1. TbCo4P2 (P42/mnm): DFT-PBE (remark: 4f levels left out) calculated gap between occupied and unoccupied bands at the sampled k-points (may overestimate the band gap, reported as 0 below 0.1 eV) 0.00 eV
2. monoclinic Si (silicon) (No. 12), +3.6% [100] uniaxial strain, lateral dimensions fixed: GFN1-xTB (tight binding) direction-averaged hole mass m$_h$ (harmonic mean) 0.368 mₑ, strain energy per atom 9.782 meV/atom, applied uniaxial stress (σ > 0 for tension) 3.660 GPa; vs measured: unstrained Si (diamond, Fd-3m): hole mass = 0.52 m_e (300 K)
3. cubic perovskite TlCaF$_3$: PET-OMat-S (machine-learned potential) volume per atom 18.4 Å^3/atom
4. PdAu2Ag2Sb (P-4m2): DFT (LDA) electronic density of states near the Fermi level (within about 0.2 eV) 0.413 states/eV per atom
5. monoclinic Bi$_2$Sc$_2$Se$_3$Te$_3$ (No. 8): PET-OMat-S+D3(BJ) (machine-learned potential) min. optical phonon freq. at Γ (imag. as negative) 31.97 cm⁻¹
6. monoclinic AuAl$_2$Bi$_2$ (No. 15), uniaxially strained by +1% along [001]: MACE-MPA-0 (machine-learned potential) volume per atom 24.6 Å^3/atom
7. monoclinic AuCuSn$_2$ (No. 12): PET-OMAD-S (machine-learned potential) min. optical phonon freq. at Γ (imag. as negative) 32.18 cm⁻¹
8. orthorhombic InSb (indium(III) antimonide) (No. 71), -1% (100) biaxial strain: DFT-PBEsol cell length a 3.194 Å, b 5.509 Å, unit-cell parameter c 5.930 Å, mass per unit volume 7.530 g/cm^3, mean NN distance 2.965 Å, smallest first-neighbour distance of antimony 2.965 Å; vs measured: InSb (Immm): a = 3.18 Å (synchrotron X-ray diffraction, on the paper's own axes); unstrained InSb (F-43m): density = 5.775 g/cm³ (298 K)